DFT results

At the HSEsol level, Ga5N2PAs2 (R3m) (on the lattice of Al5N2PAs2) shows a calculated band-gap energy of 0.00 eV. At the HSE03 level, YScN$_2$ (R3m, #160) shows a calculated band-gap energy of 0.73 eV. According to optB88-vdW, InPtPd$_2$ (P4/mmm, #123) has a calculated band-gap energy of 0.00 eV. According to rVV10, PtSeSO8 (Cm) (+0.8% biaxial strain in the (010) plane) has a calculated band-gap energy of 1.65 eV. At the DFT-PBEsol level, CdSn$_3$S$_4$ (P4/mmm, #123) (lattice fixed to that of CdSn$_3$Se$_4$) shows a calculated band-gap energy of 0.00 eV. According to DFT-HSE06, AgTlInAlF$_6$ (F-43m, #216) has a calculated band-gap energy of 4.10 eV. According to DFT-PBEsol, BaCaMg (I4mm) (+2% biaxial strain in the (110) plane, other dimensions held) has a calculated band-gap energy of 0.00 eV. According to DD-PBE0, Mg2AgAlTe4 (I-42m) has a calculated band-gap energy of 2.71 eV. According to HISS, Sn$_3$TeSe$_8$ (R-3m, #166) has a calculated band-gap energy of 0.39 eV. According to DFT (LDA), CsRbGa$_2$O$_4$ (I-4, #82) has a calculated band-gap energy of 3.07 eV. According to SG4, SnPb$_4$SeTe$_4$ (C2/m, #12) (+1% uniaxial strain parallel to [001]) has a calculated band-gap energy of 0.15 eV. As measured, unstrained SrO (Fm-3m) has a band gap of 5.8 eV. According to DFT-r2SCAN, rock salt SrO (Fm-3m, #225) ((110) in-plane biaxial strain of -1.2%) has a calculated band-gap energy of 3.69 eV. At the DFT-HSE06 level, GaAlAsBi (P3m1, #156) shows a calculated band-gap energy of 0.00 eV. According to HSE06+D3(BJ), AlGaTe$_3$ (Cmc2$_1$, #36) has a calculated band-gap energy of 1.14 eV. According to DFT-HSE06, YAgS$_2$ (P2/m, #10) has a calculated band-gap energy of 2.98 eV. According to DSH, anhydrous copper nitroprusside (FeCuC$_5$N$_6$O) has a calculated band-gap energy of 6.52 eV. As measured, ZnGeP2 (I-42d) has a band gap of 2.2 eV (chalcopyrite, 298 K). At the r²SCAN+D3(BJ) level, chalcopyrite-type ZnGeP$_2$ shows a calculated band-gap energy of 1.41 eV. According to DFT-HSE06, Ti$_2$MoSi$_6$ (C222, #21) has a calculated band-gap energy of 0.00 eV. At the SCAN level, Ba$_4$GeAs (P4/mmm, #123) shows a calculated band-gap energy of 0.00 eV. At the DFT-PBEsol level, Sc$_2$S$_2$Te (Immm, #71) shows a calculated band-gap energy of 0.49 eV. According to DFT-HSE06, Cs$_3$CdH$_5$ (I4/mcm, #140) has a calculated band-gap energy of 3.64 eV. Experiment gives unstrained Li2O (Fm-3m) a band gap of 8.0 eV. According to DFT-PBEsol, Li2O (Fm-3m) (+0.8% biaxial strain in the (110) plane) has a calculated band-gap energy of 4.83 eV. At the DFT-HSE06 level, Be$_2$CuInTe$_4$ (I-42m, #121) shows a calculated band-gap energy of 1.56 eV. According to DFT-PBEsol, HfSnO4 (Pmn21) has a calculated band-gap energy of 1.33 eV.